Task: estimate the rVV10 result for trigonal PtHfTiSe₆ (P312, No. 149) (remark: without LO-TO splitting).
Answer: highest Γ-point phonon frequency 227 cm⁻¹

Task: estimate the SevenNet-l3i5 (machine-learned potential) result for orthorhombic LiSi₂P₃ (Imm2, No. 44) (remark: without LO-TO splitting).
Answer: highest Γ-point phonon frequency 489 cm⁻¹

Task: estimate the LDA result for ScTaO4 (I-4m2) (-1.5% uniaxial strain along [001]) (remark: without LO-TO splitting).
Answer: highest Γ-point phonon frequency 698 cm⁻¹

Q: What does PBEsol give for ZrRuTe (F-43m) (+2.4% uniaxial strain along [111], other dimensions held) (remark: without LO-TO splitting)?
A: The highest Γ-point phonon frequency is 206 cm⁻¹.

Q: What does r2SCAN give for AgCu3Al2 (Cmmm) (remark: without LO-TO splitting)?
A: The highest Γ-point phonon frequency is 335 cm⁻¹.

Q: What does PET-OMat-S (machine-learned potential) give for B4N2PAs (P3m1) (at 12 GPa) (remark: without LO-TO splitting)?
A: The highest Γ-point phonon frequency is 979 cm⁻¹.

Q: What does SevenNet-l3i5 (machine-learned potential) give for cubic CuZnSi (F4̄3m, No. 216) (remark: without LO-TO splitting)?
A: The highest Γ-point phonon frequency is 282 cm⁻¹.

Task: estimate the PBEsol result for rhombohedral ordered InAs₀.₄Sb₀.₆ (R3m, No. 160) (-0.75% isotropic strain within the (112̄0) plane) (remark: without LO-TO splitting).
Answer: highest Γ-point phonon frequency 208 cm⁻¹

Q: What does PET-OMat-S (machine-learned potential) give for cubic InFeMn₂ (F4̄3m, No. 216) (remark: not the ground state; without LO-TO splitting)?
A: The highest Γ-point phonon frequency is 250 cm⁻¹.

Q: What does SevenNet-0 (machine-learned potential) give for WO3 (Pbcn) (at 6 GPa) (remark: without LO-TO splitting)?
A: The highest Γ-point phonon frequency is 1040 cm⁻¹.

Q: What does r2SCAN give for tetragonal Ga₂Mn (P4/mmm, No. 123) (remark: without LO-TO splitting)?
A: The highest Γ-point phonon frequency is 297 cm⁻¹.

Task: estimate the PBEsol result for rhombohedral Ca₂BN₂Br (R3̄m, No. 166) (remark: without LO-TO splitting).
Answer: highest Γ-point phonon frequency 1752 cm⁻¹

Task: estimate the HSE06 result for RuCoNiAl3 (P4mm) (remark: without LO-TO splitting).
Answer: highest Γ-point phonon frequency 416 cm⁻¹

Q: What does PBEsol give for Sn2SiGeO8 (I-4m2) (remark: without LO-TO splitting)?
A: The highest Γ-point phonon frequency is 946 cm⁻¹.

Q: What does r2SCAN+D3(BJ) give for Pt5S3Se5Te2 (P3m1) (remark: without LO-TO splitting)?
A: The highest Γ-point phonon frequency is 312 cm⁻¹.

Q: What does GFN1-xTB (tight binding) give for Ga3AlN4 (R3m) (+1.6% uniaxial strain along [11-20]) (remark: without LO-TO splitting)?
A: The highest Γ-point phonon frequency is 525 cm⁻¹.

Task: estimate the r2SCAN result for Rh2CdHg3 (Cmmm) (-3% uniaxial strain along [010]) (remark: without LO-TO splitting).
Answer: highest Γ-point phonon frequency 161 cm⁻¹

Task: estimate the r2SCAN result for rhombohedral ZnGaInO₄ (R3m, No. 160) (remark: without LO-TO splitting).
Answer: highest Γ-point phonon frequency 648 cm⁻¹

Q: What does HSE06 give for rhombohedral InNaLi₂Cl₆ (R3, No. 146) (-1.6% isotropic strain within the (101̄0) plane) (remark: without LO-TO splitting)?
A: The highest Γ-point phonon frequency is 283 cm⁻¹.

Q: What does LDA give for rhombohedral YLiTeSe (R3m, No. 160) (remark: without LO-TO splitting)?
A: The highest Γ-point phonon frequency is 250 cm⁻¹.

Q: What does PBEsol give for monoclinic SnZnAu₂S₃Te (Cm, No. 8) (constrained to the Au₂CdSnS₃Te lattice) (remark: without LO-TO splitting)?
A: The highest Γ-point phonon frequency is 314 cm⁻¹.

Task: estimate the PBEsol result for rhombohedral AcCsOSe (R3m, No. 160) (remark: without LO-TO splitting).
Answer: highest Γ-point phonon frequency 275 cm⁻¹

Q: What does PBEsol give for orthorhombic TiNbTa (Imma, No. 74) (constrained to the TaNbMn lattice) (remark: without LO-TO splitting)?
A: The highest Γ-point phonon frequency is 428 cm⁻¹.

Task: estimate the PBEsol result for wurtzite ZnSe (pressure: 4 GPa) (remark: without LO-TO splitting).
Answer: highest Γ-point phonon frequency 235 cm⁻¹
In the lab, ZnSe (zincblende, F-43m) at ambient pressure shows a highest zone-centre phonon of 207 cm⁻¹ (Raman scattering).